Calculated properties

compound & symmetry & case & functional & remark & result & experiment \\
\hline
YScTa2O8 & P2 & - & PBE & doubtful & effective mass of electrons 1.82 m_e & - \\
In2Ge2O7 & Fd-3m & - & PBEsol & - & harmonic mean of the directional hole effective masses 1.817 m_e & - \\
tellurium & C2/m, no. 12 & - & LDA & - & cell volume per atom 31.4 Å³ per atom & Te (P3121): volume 33.94 Å³/atom (diffraction) \\
niobium(IV) sulfide & - & isolated sheet & PBE & - & work function 5.36 eV & - \\
Mg$_{2}$Co$_{3}$Ni$_{3}$C$_{2}$ & P4mm, no. 99 & - & LDA & - & enthalpy of formation -0.19 eV/atom & - \\
ordered Ta$_{0.5}$Nb$_{0.5}$N & Pmm2, no. 25 & - & LDA & - & a-axis length 2.850 Å; unit-cell parameter b 2.918 Å; c-axis length 5.052 Å; mass density 11.93 g/cm³; mean nearest-neighbour distance 2.199 Å; shortest center-to-vertex distance in the N coordination polyhedron 2.191 Å & - \\
ordered AlAs$_{0.8}$Sb$_{0.2}$ & I$\bar{4}$m2, no. 119 & (001)-plane biaxial strain: +0.5% & PBE+D3(BJ) & - & strain-induced change in total energy 0.382 meV/atom; mean biaxial stress (tension positive) 0.507 GPa & - \\
Ga2Al2AsP3 & Fmm2 & +1% uniaxial strain along [010] & SevenNet-l3i5 (machine-learned potential) & - & strain-induced change in total energy 0.662 meV/atom; uniaxial tensile stress (negative in compression) 0.991 GPa & - \\